{"formula": "La4Se3OAt4", "sg": "Cm", "xc": "HSE06+D3(BJ)", "calculated minimum direct band gap [eV]": 2.952, "hole effective mass mh* harmonically averaged over directions [mₑ]": 0.691}
{"formula": "Ti2ZnSn", "sg": "I4/mmm", "xc": "HSE06", "K0 [GPa]": 118}
{"formula": "W2AgRh", "sg": "Pmm2", "case": "on the lattice of W2IrRh", "xc": "r2SCAN", "density of electronic states g(E) within roughly 0.2 eV on either side of the Fermi level [states/eV per atom]": 0.609, "average vF [10⁵ m/s]": 4.304, "unscreened plasma energy averaged over polarisation directions [eV]": 5.033, "⟨ρλ⟩ (orientational average) [10⁻¹⁶ Ω m²]": 9.923}
{"formula": "tetragonal barium dioxide", "case": "-0.75% uniaxial strain along [110]", "xc": "LDA", "mean atomic volume [Å³/atom]": 15, "experiment": "unstrained BaO2 (I4/mmm): volume = 16.33 Å³/atom (diffraction)"}